| Crystal | Space group | System | Theory | Remark | Result | observed |
|---|---|---|---|---|---|---|
| CsCl-type RuSi | Pm-3m | applied [001]–[110] shear of +3.6% | DFT-PBEsol | without LO-TO splitting | highest Γ-point phonon frequency 286 cm⁻¹ | - |
| hexagonal tantalum carbide TaC | P-62m | - | DFT-PBEsol | - | volume 12 A^3/atom | TaC (Fm-3m): volume = 11.04 Å³/atom (diffraction) |
| cubic intermetallic K3Bi | Fm-3m | pressure: 2 GPa | GW (G0W0 from PBE) | - | calculated lowest direct band-gap energy E_dir 1.384 eV | - |
| rhombohedral scandium lutetium oxide ScLuO3 | R3 | - | DFT (r2SCAN) | - | mass density 7.010 g/cc; mean distance to the closest neighbouring atom 2.099 angstrom; unit-cell edge length a 5.497 angstrom; cell length c 29.10 angstrom | - |